[SevenNet-l3i5 (machine-learned potential)] ordered Mg0.5Zn0.5O [P-4m2, no. 115], biaxially strained by +2% in the (001) plane: average volume per atom = 12.4 Å³/atom
[MACE-MPA-0 (machine-learned potential)] ordered AlP0.25As0.75 [Amm2, no. 38], biaxially strained by -0.8% in the (001) plane: average volume per atom = 22.5 Å³/atom
[RPBE] anatase TiO2 [I4_1/amd, no. 141], biaxially strained by -0.5% in the (110) plane: average volume per atom = 11.9 Å³/atom [observed: unstrained TiO2 (I41/amd): volume 11.36 Å³/atom (diffraction)]
[DFT-LDA] ordered Sn0.3125Ge0.0625Si0.625 [P2, no. 3], biaxially strained by -1% in the (100) plane: average volume per atom = 23.8 Å³/atom
[SevenNet-l3i5 (machine-learned potential)] TlInNP [R3m, no. 160], under 3 GPa pressure: average volume per atom = 20.7 Å³/atom
[WC] rock-salt LaS: average volume per atom = 24.6 Å³/atom [observed: volume 25.08 Å³/atom (diffraction)]
[SevenNet-l3i5 (machine-learned potential)] ZnTe [P63mc]: average volume per atom = 29.6 Å³/atom [observed: ZnTe (F-43m): volume 28.22 Å³/atom (diffraction)]
[r2SCAN meta-GGA] hexagonal Ni2Si, under 10 GPa pressure: average volume per atom = 10.2 Å³/atom [observed: Ni2Si (P63/mmc) at ambient pressure: volume 10.22 Å³/atom (diffraction)]
[DFT (PBE)] Pr2Cr3Co14 [R-3m, no. 166]: average volume per atom = 13.0 Å³/atom
[DFT (PBEsol)] ThCoGa4 [Cmcm], -3% uniaxial strain along [001]: average volume per atom = 17.1 Å³/atom
[DFT (PBE)] BiMnO3 [R3m, no. 160], biaxially strained by -3% in the (11-20) plane: average volume per atom = 12.5 Å³/atom
[PET-OMat-S (machine-learned potential)] Nb2VN3 [C2/m, no. 12], biaxially strained by +3% in the (001) plane: average volume per atom = 10.6 Å³/atom